| Compound | Space group | System | Theory | Remark | Result | lab value |
|---|---|---|---|---|---|---|
| LaCoAl6 | P4/mmm, No. 123 | - | HSE06 | - | single-crystal elastic constant C33 166.0 GPa; single-crystal elastic constant C44 54.02 GPa; Poisson's ratio from the Hill-averaged bulk and shear moduli 0.248; v_L (polycrystal) 6.385 km/s; shear sound speed (polycrystalline) 3.695 km/s; Debye temperature from elastic wave velocities 462.2 K | - |
| Co2Ni2GaSb | P-6m2 | on the lattice of Co2Au2GaSb | r2SCAN | - | magnetic moment per atom 0.52 μB/atom | - |
| Hg2CdO3 | Cmc21 | - | PBEsol | - | K_0 86 GPa | - |
| Ca2N2I | C2/c, No. 15 | - | r2SCAN | - | density of states within about 0.2 eV of the Fermi energy 0.397 states/eV per atom | - |
| C4S6 | P21/c, No. 14 | -2% biaxial strain parallel to (010) | rVV10 | - | volume 18.9 A^3/atom | unstrained C4S6 (P21/c): volume = 19.03 Å³/atom (293 K, diffraction) |
| γ-Si3N4 | - | ε = +1.6% along [110], all other strain components zero | HSE06 | - | calculated band gap 4.53 eV | unstrained Si3N4 (Fd-3m): band gap = 4.85 eV (powder, soft X-ray emission and absorption) |
| MoCl3 | Pm-3m | - | PBEsol | - | volume 26.3 A^3/atom | MoCl3 (C2/c): volume = 22.32 Å³/atom (diffraction) |
| Ca2UP2O10 | C2/m, No. 12 | - | HLE16 | doubtful | reciprocal of the direction-averaged inverse hole effective mass 3.887 m₀ | - |